Computed values

Formula & Space group & System & lab value & Functional & Remark & Result \\
\hline
SrCaPCl & P4/mmm & - & - & MACE-MPA-0+D3(BJ) (machine-learned potential) & - & lowest optical phonon at the zone centre (negative if imaginary) 87.89 cm⁻¹ \\
(10$\bar{1}$1) BaCd$_2$P$_2$ surface & No. 164 & 3.4 Å film & bulk BaCd2P2 (P-3m1): band gap = 1.46 eV (powder, photoluminescence) & RPBE & - & computed band gap 1.2 eV \\
Co$_2$Cu$_2$Al & No. 139 & - & - & PBE & - & net magnetic moment 0.3 μB/atom \\
Fe$_3$NiB$_2$ & No. 42 & - & - & PBE & - & net magnetic moment 1.0 μB/atom \\
HfW$_5$N$_6$ & No. 162 & $\mathrm{V_{W}}^{0}$ defect (site 1 of 3), 36-atom cell & - & PBE & - & mean outward shift of the defect site's first shell of neighbours 0.079 Å; largest shift of a host atom 0.296 Å \\
HfSiC2 & R3m & neutral Hf vacancy, 28-atom cell & - & r²SCAN & doubtful & computed widest gap near the Fermi level 0.418 eV \\
Hf$_3$Zr$_2$N$_5$ & No. 12 & $\mathrm{V_{N}}^{0}$ defect (site 3 of 3), 30-atom cell & - & PBEsol & - & density of states within about 0.4 eV of the Fermi level 0.327 states/eV per atom \\
BiFeO2S & P4mm & neutral F interstitial, 30-atom cell & - & PBE & - & largest shift of a host atom 1.224 Å \\
GeSiO$_4$ & No. 82 & - & - & MACE-MPA-0 (machine-learned potential) & - & volume 16 Å³/atom \\
BiSbSTe$_2$ & - & $\mathrm{V_{S}}^{0}$ defect (next to 2 Bi and 4 Sb) in a sheet, 20-atom cell & - & PBEsol & - & ionization energy 4.4 eV \\
vacancy-ordered double perovskite Cs$_2$SnI$_6$ & - & - & - & r2SCAN+D3(BJ)-ATM & - & computed band gap 0.2 eV \\
ScAlN2 & R-3m & (11-20) surface, 4.6 Å film & - & PBE & - & surface energy 2.9 J/m2 \\
(110) PdNiSi$_2$ surface & No. 11 & 8.6 Å film & - & SevenNet-0 (machine-learned potential) & - & surface energy 1.1 J/m2 \\
Ga$_2$Al$_2$NAs$_3$ & No. 8 & - & - & PBE & - & volume 20 Å³/atom \\
Li2SrNb2O7 & Cmcm & F substituting for O (site 1 of 4), 1 in 14 & - & PBEsol & doubtful & net spin moment of the cell 0.248 μB; largest spin moment on one atom 0.098 μB \\
BiIn3O6 & R3 & neutral In vacancy (site 1 of 3), 30-atom cell & - & PBEsol & doubtful & net spin moment of the cell 0.009 μB; largest spin moment on one atom 0.002 μB \\
Nb$_3$Ni$_8$ & No. 12 & - & - & PBE & - & density of states within about 0.4 eV of the Fermi level 0.603 states/eV per atom \\
ScAgGe & No. 157 & $\mathrm{Ga_{Ge}}$ defect (next to 6 Ag and 3 Sc), 1 in 18 & - & r2SCAN+D3(BJ)-ATM & - & density of states within about 0.4 eV of the Fermi level 0.224 states/eV per atom \\
t-Te & - & $\mathrm{O_{i}}^{0}$ defect, 27-atom cell, from the pure elements & - & PBEsol & - & formation energy -0.6 eV \\
(110) MnCoAl$_2$ surface & No. 123 & 7.9 Å film & - & PBEsol & - & density of states within about 0.2 eV of the Fermi level 0.818 states/eV per atom; spin polarisation near the Fermi level -7.83 %; largest spin moment on one atom 2.837 μB \\
MgCdZnO$_3$ & No. 44 & $\mathrm{Cu_{Cd}}$ defect, 1 in 5 & - & r2SCAN+rVV10 & - & net spin moment of the cell 1 μB; largest spin moment on one atom 0.646 μB \\
SnGeSe4 & P2/m & sheet, 2 layers & - & r2SCAN+D3(BJ) & - & cleavage energy 0.3 J/m2 \\
proustite (Ag$_3$AsS$_3$) & - & $\mathrm{Si_{As}}$ defect, 1 in 4 & - & PBEsol & - & lattice constant a 10.24 Å; lattice constant c 9.284 Å; mean distance from the doped site to its 3 nearest neighbours 2.213 Å; change in volume per atom -1.853 % \\
TiMoN$_2$ & No. 156 & $\mathrm{V_{N}}^{0}$ defect (site 2 of 4), 32-atom cell & - & LDA & - & density of states within about 0.4 eV of the Fermi level 0.576 states/eV per atom \\